Computed values

GGA-PBE run on HfNF (#2) finished: polycrystalline transverse sound velocity = 2.280 km s⁻¹, θ_D from elastic constants = 316.7 K
DFT-LDA run on W3S5Se (Cm), sheet, 1 layer (remark: doubtful: it includes the strain energy of another functional's geometry) finished: heat of formation = -0.91 eV/atom
GGA-PBE run on Li2NbBiO6 (#146), Hf dopant on a Nb site, 1/4 substitution finished: lattice constant a = 5.421 Å, unit cell dimension c = 14.61 Å, average nearest-neighbor distance at the 6-coordinate dopant site = 2.111 Å, per-atom volume change ΔV/V_0 = 0.698 %
GGA-PBEsol run on SrMgSe2 (#166), neutral interstitial Mg, 28-atom supercell under -1.5% (0001) biaxial strain ({111} of the parent cubic lattice) (remark: doubtful) finished: net spin magnetic moment per cell = 0.500 Bohr magnetons, largest atomic spin magnetic moment = 0.061 Bohr magnetons
GGA-PBEsol run on MnFe6 (100) (#12), 10.1 Å thick (remark: doubtful) finished: work function Φ = 4.44 eV
r2SCAN meta-GGA run on SnSiGeN4 (Pm) finished: V/N = 12.9 A^3/atom
HSE06 hybrid DFT run on W3MoS8 (#25), neutral S-on-W antisite (site 2 of 3), supercell size: 24 atoms finished: calculated electronic gap between occupied and empty levels = 0.587 eV
r2SCAN meta-GGA run on TiFe (110) (#221), 8.2 Å thick finished: work function Φ = 4.60 eV
GGA-PBEsol run on Ga4As3N (#215), P dopant on an As site, 1/12 substitution finished: substitution energy = -0.26 eV
GGA-PBE run on AgAl (#166), neutral Ag-on-Al antisite, supercell size: 32 atoms finished: DOS near E_F (about ±0.4 eV) = 0.334 states/eV per atom
WC run on cupric oxide (CuO) (#131), (101) face, 5.1 Å thick finished: surface formation energy = 0.84 J/m^2
GGA-PBE run on Pd2PbGe (#31) finished: DOS near E_F (about ±0.4 eV) = 0.312 states/eV per atom
DFT-LDA run on monoclinic gallium oxide (100), 6.0 Å thick finished: EA = 5.23 eV; vs measured: electron affinity 4 eV (single crystal, (100) face, photoemission spectroscopy)
GGA-PBEsol run on PbCdSe2 (R-3m), In substituting for Pb, 1 in 7 finished: calculated electronic gap between occupied and empty levels = 0.000 eV
HSE06@PBE run on wurtzite tin carbide (11-20), film thickness: 8.9 Å, termination: H finished: ionization energy = 5.10 eV
HSE06@PBE run on HfSnS4 (#164) finished: calculated maximum gap around the Fermi energy = 1.953 eV, calculated electronic gap between occupied and empty levels = 1.953 eV
HSE06@PBE run on chalcopyrite magnesium silicon nitride (110) (#122), 8.2 Å thick finished: calculated direct band gap = 3.903 eV; vs measured: MgSiN2 (Pna21): smallest direct gap 6.35 eV (film, optical transmittance)
DFT-LDA run on HfSiC2 (P63mc), (11-20) surface, 5.0 Å film finished: work function Φ = 3.75 eV
RPBE+D3 run on MgCdSSe (11-20) (#156), 6.2 Å thick finished: ionization energy = 5.92 eV
GGA-PBE run on CoCu2 (#225) (remark: doubtful) finished: DOS near E_F (about ±0.2 eV) = 1.521 states/eV per atom
GGA-PBE run on Ba4SnPbO8 (#65) finished: maximum zone-centre vibrational frequency of the computational cell = 635.8 cm⁻¹
vdW-DF-C09 run on HfZrN2 (11-20) (#187), 4.7 Å thick (remark: doubtful: it includes the strain energy of another functional's geometry) finished: surface formation energy = 3.18 J/m^2
GGA-PBE run on tantalum carbide (TaC) (#216), neutral Ta vacancy, supercell size: 32 atoms finished: mean outward displacement of first-shell atoms from the defect site = 0.150 Å, largest displacement of a host atom = 0.150 Å
GGA-PBEsol run on TiMo (#221), Hf dopant on a Ti site, 1/16 substitution finished: DOS near E_F (about ±0.4 eV) = 1.452 states/eV per atom
r2SCAN+rVV10 run on H4FeMnO4 (#10), Cu dopant on a Mn site, 1/4 substitution (remark: not the ground state; doubtful: it includes the strain energy of another functional's geometry) finished: substitution energy = 2.63 eV
WC run on Mg2Zn (10-10) (#189), 13.9 Å thick (remark: doubtful: it includes the strain energy of another functional's geometry) finished: surface formation energy = 0.91 J/m^2
HSE06@PBE run on defect stannite zinc indium selenide (101), 15.7 Å thick finished: calculated electronic band gap = 1.67 eV; vs measured: ZnIn2Se4 (I-42m): band gap 1.82 eV (film, 293 K, optical absorption)
r2SCAN meta-GGA run on AlSb (F-43m), Cd substituting for Al, 1 in 27 finished: calculated maximum gap around the Fermi energy = 1.401 eV, calculated electronic gap between occupied and empty levels = 0.000 eV; vs measured: undoped AlSb (zincblende, F-43m): band gap 1.58 eV (300 K)
GGA-PBEsol run on Ga3Al2P2As3 (#160), neutral H interstitial defect, relative to the pure elements, supercell of 30 atoms (remark: doubtful: it includes the strain energy of another functional's geometry) finished: defect formation energy = 1.57 eV
PBE+D3(BJ) run on Ga4SeS3 (P3m1), Cl substituting for Se, 1 in 4 finished: lattice constant a = 3.644 Å, unit cell dimension c = 15.58 Å, average nearest-neighbor distance at the 3-coordinate dopant site = 2.570 Å, per-atom volume change ΔV/V_0 = -0.364 %
WC run on lead sulfide (PbS), ultrathin sheet finished: electron effective mass = 0.16 m0
RPBE+D3 run on Ca2NH (P-3m1), Si substituting for N, 1 in 9 finished: net spin magnetic moment per cell = 0.999 Bohr magnetons, largest atomic spin magnetic moment = 0.185 Bohr magnetons